- wurtzite aluminum antimonide [No. 186], (0001)-plane biaxial strain: +1%: HSE06@PBE theoretical min. direct gap 1.342 eV; vs expt.: unstrained AlSb (zincblende, F-43m): smallest direct gap 2.3 eV (295 K, critical point E0, electroreflectance)
- Ag6SiMoO8 [No. 146], (10-10)-plane biaxial strain: +1.5%: DFT-PBE theoretical min. direct gap 0.856 eV
- cubic aluminum nitride [No. 216], (110)-plane biaxial strain: +1.6%: DFT-PBEsol theoretical min. direct gap 3.595 eV; vs expt.: AlN (F-43m): smallest direct gap 5.93 eV (film, spectroscopic ellipsometry)
- La2ScAlO6 [No. 123], under 2.5 GPa pressure: HSE03 theoretical min. direct gap 4.144 eV
- SnMgO2 [No. 11], (001)-plane biaxial strain: -1%: PBE0@PBE theoretical min. direct gap 3.796 eV
- Y3NbO7 [No. 65]: HSE06@PBE theoretical min. direct gap 4.780 eV
- YInN2 [No. 166]: AM05 theoretical min. direct gap 1.949 eV
- GeSc2Se4 [No. 119]: GW (G0W0 from PBEsol) theoretical min. direct gap 1.788 eV
- Pt3S3Te2Se, 2D sheet: DFT (LDA) theoretical min. direct gap 1.203 eV
- InS, sheet, +1.2% uniaxial strain along a shortest lattice vector: PBE+D3(BJ)+SOC theoretical min. direct gap 1.951 eV
- hafnium orthosilicate (HfSiO4) [No. 3]: WC theoretical min. direct gap 4.758 eV
- C5Si [No. 156], (0001)-plane biaxial strain: -1.5%: DFT-PBE theoretical min. direct gap 2.968 eV
- Al3PAs2 [No. 119]: DFT-HSE06 theoretical min. direct gap 2.536 eV
- FeSb2S4 [No. 62], under 3 GPa pressure: B3LYP (remark: doubtful: the step to a band edge, which was taken from another method's bands, may not hold here) theoretical min. direct gap 1.976 eV
- thallium arsenic selenide (Tl3AsSe3) [No. 160], (10-10)-plane biaxial strain: +1%: HSE06@PBE theoretical min. direct gap 1.466 eV; vs expt.: unstrained Tl3AsSe3 (R3m): band gap 1.3 eV
- NaLaZr2O6 [No. 225]: DFT-PBE theoretical min. direct gap 2.538 eV